Computed values

At the DFT-r2SCAN level, monoclinic Ca$_2$RuP$_4$ (P2$_1$/c, #14) shows a VB1–VB2 splitting of 0.13 eV. At the r2SCAN+rVV10 shifted to the HSE06 gap level, orthorhombic ZnBeTe$_2$ (Pmn2$_1$, #31) shows a calculated onset energy in excess of the band gap E$_g$ of 0.72 eV, a photon energy at which the direct absorption coefficient reaches 10 μm⁻¹ of 3.74 eV, a coefficient of direct absorption for 589 nm light of 0.00 per μm and a limiting efficiency of a 0.5-micrometre-thick solar cell based on the direct absorption spectrum of 1.7 %. According to DFT-r2SCAN, rhombohedral LaPd$_4$CuSn$_2$ (R$\bar{3}$m, #166) has an orbital-resolved DOS at E$_F$ for La 5d (eV⁻¹ per La atom) of 0.87, an orbital-resolved DOS at E$_F$ for La 4f (eV⁻¹ per La atom) of 0.087, an orbital-resolved DOS at E$_F$ for Pd 4d (eV⁻¹ per Pd atom) of 0.26, an orbital-resolved DOS at E$_F$ for Cu 3d (eV⁻¹ per Cu atom) of 0.14, an orbital-resolved DOS at E$_F$ for Sn 5s (eV⁻¹ per Sn atom) of 0.059 and an orbital-resolved DOS at E$_F$ for Sn 5p (eV⁻¹ per Sn atom) of 0.61. At the DFT-r2SCAN level, trigonal rubidium tellurite (Rb$_2$TeO$_3$) (P$\bar{3}$, #147) shows a mean atomic volume of 22.9 Å³ per atom. As measured, Rb2TeO3 (C2/m) has a volume of 22.73 Å³/atom (diffraction). At the DFT-r2SCAN level, cubic La$_5$Rh$_3$Ga$_2$ (I2$_1$3, #199) shows an orbital-resolved DOS at E$_F$ for La 5d (eV⁻¹ per La atom) of 1.15, an orbital-resolved DOS at E$_F$ for La 4f (eV⁻¹ per La atom) of 0.14, an orbital-resolved DOS at E$_F$ for Rh 4d (eV⁻¹ per Rh atom) of 0.43, an orbital-resolved DOS at E$_F$ for Ga 4s (eV⁻¹ per Ga atom) of 0.042 and an orbital-resolved DOS at E$_F$ for Ga 4p (eV⁻¹ per Ga atom) of 0.80. According to DFT-r2SCAN, tetragonal YGa$_6$Al (P4/mmm, #123) has a mean net atomic charge of Y from Bader analysis of 1.51 e, a mean net atomic charge of Ga from Bader analysis of -0.38 e and a mean net atomic charge of Al from Bader analysis of 0.80 e. At the DFT-r2SCAN level, trigonal Th$_2$CF$_2$ (P$\bar{3}$m1, #164) shows a minimum thorium–fluorine bond distance d$_{min}$ of 2.56 angstrom and a minimum thorium–carbon bond distance d$_{min}$ of 2.60 angstrom. According to DFT-r2SCAN, Hf3NiGa2Al3 (P-62m) has a calculated band gap with SOC of 0.00 eV. At the r2SCAN+U level, monoclinic LaBi$_3$Mn$_4$O$_{12}$ (Pm, #6) shows a Curie temperature (Tc) of 209 K, a T$_{ord}$ (mean field) of 303 K, a T$_{CW}$ of 303 K, a total magnon bandwidth W$_{mag}$ of 78 meV, a magnon stiffness of 93 meV Å² and an A$_{exch}$ of 2.4 pJ/m. According to DFT-r2SCAN, orthorhombic Ac(CN$_2$)F (Cmcm, #63) has an electron effective mass of 0.83 m_e. According to DFT-r2SCAN, monoclinic MgNb$_2$Rh$_3$Bi$_3$ (Cc, #9) has an elastic modulus c$_{11}$ of 202 GPa, an elastic modulus c$_{12}$ of 97.4 GPa, an elastic modulus c$_{13}$ of 94.1 GPa, an elastic modulus c$_{22}$ of 197 GPa, an elastic modulus c$_{23}$ of 98.8 GPa and an elastic modulus c$_{33}$ of 200 GPa. According to DFT-r2SCAN, orthorhombic Sc$_3$Ni$_4$Ge$_4$ (Immm, #71) has an absorptive part of the interband relative permittivity at 0.5 eV of 30, an absorptive part of the interband relative permittivity at 0.75 eV of 20, an absorptive part of the interband relative permittivity at 1 eV of 22, an absorptive part of the interband relative permittivity at 1.25 eV of 25, an absorptive part of the interband relative permittivity at 1.5 eV of 24 and an absorptive part of the interband relative permittivity at 2 eV of 20. At the DFT-r2SCAN level, tetragonal YMg$_2$Ge (P4/mmm, #123) shows an electric field gradient V$_{zz}$ at Y of 2.65 ×10²¹ V/m², a η$_Q$(Y) of 0.00, an electric field gradient V$_{zz}$ at Mg of -1.36 ×10²¹ V/m², a η$_Q$(Mg) of 0.45, a Mg quadrupolar coupling magnitude of 6.52 MHz and a highest zero-field quadrupole resonance frequency of the Mg nuclei of 1.89 MHz. At the r2SCAN+rVV10 level, monoclinic Tl$_2$HgAuCl$_6$ (C2/m, #12) shows a ΔE$_f$ of -0.87 eV/atom. According to r2SCAN+U, trigonal AgMgMnCl$_6$ (P$\bar{3}$1c, #163) has a m(Ag) of -0.19 μB, a m(Mn) of 4.17 μB and a m(Cl) of -0.04 μB. According to r2SCAN+rVV10, orthorhombic Y$_3$AlSe$_2$ (Immm, #71) has a σ$_{abs}$/V for a small spherical nanoparticle in water at λ = 400–700 nm of 22 μm²/μm³ and a σ$_{abs}$/V for a small spherical nanoparticle in water at λ = 700–1350 nm of 7.7 μm²/μm³.